{"formula": "InMnVF6", "sg": "P312", "case": "neutral native vanadium interstitial, 27 atoms per supercell", "xc": "r2SCAN", "calculated widest gap near the Fermi level [eV]": 1.946, "calculated gap between filled and empty levels [eV]": 0.000}
{"formula": "ordered AuBr0.5I0.5", "case": "S substitutional on I in a sheet, 1 out of 9", "xc": "rMS-RPBEl", "remark": "doubtful", "electron affinity [eV]": 4.7}
{"formula": "orthorhombic copper zinc silicon selenide", "case": "Cd substitutional on Zn, 1 out of 4", "xc": "r2SCAN", "substitution energy [eV]": 0.2}
{"formula": "In2CuMnS4", "sg": "I-42m", "case": "Zn substitutional on In, 1 out of 8", "xc": "r2SCAN+rVV10", "remark": "doubtful: the cells may differ in a second way, such as a distortion that only some of them made, so their differences needn't come from the stated change", "substitution energy [eV]": -1.5}
{"formula": "BaSr2Ca3(110) surface", "sg": "P4/mmm", "case": "t_film = 6.5 Å", "xc": "PBEsol", "density of states within about 0.2 eV of the Fermi level [states/eV per atom]": 1.475}
{"formula": "rhombohedral LaGaO3", "sg": "R-3c", "case": "Sc substituting for Ga, 1 in 6", "experiment": "undoped LaGaO3 (Pnma): band gap 4.4 eV", "xc": "DD-r2SCANH", "calculated widest gap near the Fermi level [eV]": 6.462, "calculated gap between filled and empty levels [eV]": 6.462}
{"formula": "WMoGe2Si2", "sg": "Amm2", "xc": "HSE06", "density of states within about 0.4 eV of the Fermi level [states/eV per atom]": 0.083}
{"formula": "SrInB2O6", "sg": "R-3", "case": "Al substitutional on B, 1 out of 8", "xc": "r2SCAN", "density of states within about 0.4 eV of the Fermi level [states/eV per atom]": 0.465}